Simulation summary

When MnCr₄Al (F4̄3m) is calculated with MGGAC, the magnetic moment per atom is 0.3 μB/atom.
We ran B1WC on KO (Cmce) and found that its calculated minimum direct energy gap is 3.932 eV.
When Mg₂MoN₃ (C2/c) is calculated with DFT-r2SCAN, the density of states within about 0.4 eV of the Fermi energy is 0.163 states/eV per atom.
When CrSe (I4̄m2) is calculated with DFT (LDA), the density of states within about 0.4 eV of the Fermi energy is 0.597 states/eV per atom, the largest atomic spin magnetic moment is 3.007 Bohr magnetons, the magnetocrystalline anisotropy energy E_MCA (positive favors an easy axis) is 0.242 meV/atom, the magnetocrystalline anisotropy energy density (positive for an easy axis) is 2.001 MJ/m³ and the M_orb for the most magnetic atomic species is -0.011 Bohr magnetons. Measurements on CrSe (P63/mmc) find an ordered moment of 2.9 μB (powder, for Cr, in the basal plane, neutron diffraction).
When Mg₃TiRh₄ (P4/mmm) (+3.6% uniaxial strain along [001], other dimensions held) is calculated with DFT-r2SCAN, the average nearest-neighbor distance is 2.680 angstrom, the minimum first-shell distance around Mg is 2.661 angstrom and the maximum first-shell Mg–neighbour separation r_max is 2.738 angstrom.
We ran DFT-PBEsol on NiAgCuAl (Pmmm) (+1% biaxial strain in the (001) plane) and found that its average volume per atom is 13 Å³ per atom.
When Mg₂MoO₅ (C2) is calculated with DFT (LDA), the calculated VBM–CBM gap is 2.3 eV.
We ran evGW@r2SCAN on SiC (P-3m1) (remark: doubtful) and found that its calculated VBM–CBM gap is 2.1 eV. In the lab, SiC (phase not stated) shows a band gap of 2.86 eV (indirect).
When In₄ZrTe₄ (P1̄) (-1% uniaxial strain along [001]) is calculated with DFT-PBEsol, the calculated VBM–CBM gap is 0.0 eV.
When InF₃ (R3̄c) (-2% biaxial strain in the (0001) plane) is calculated with PBEsol+D3(BJ), the calculated minimum direct energy gap is 4.122 eV. In the lab, unstrained InF3 (R-3c) shows a band gap of 8.2 eV.
When AgBGe₄N₄ (P4̄3m) is calculated with PET-OMAD-S (machine-learned potential), the formation energy per atom is 1.4 eV atom⁻¹.
When RhIn3 (Cmcm) is calculated with DFT-r2SCAN, the average volume per atom is 21 Å³ per atom.
When Ba2InP2 (Cmc21) (+0.5% biaxial strain in the (001) plane) is calculated with MVS (remark: doubtful), the density of states within about 0.2 eV of the Fermi energy is 0.284 states/eV per atom.
We ran HSE12 on TiPtGe (P4/nmm) and found that its calculated VBM–CBM gap is 0.0 eV.
We ran rVV10 on NbSeSH (R3m) (-1.5% uniaxial strain along [11-20]) and found that its calculated VBM–CBM gap is 1.4 eV.
When Hf₄SnS₃Se₇ (P3m1) (-1.6% uniaxial strain along [1-100]) is calculated with HSE06+D3, the average volume per atom is 25 Å³ per atom.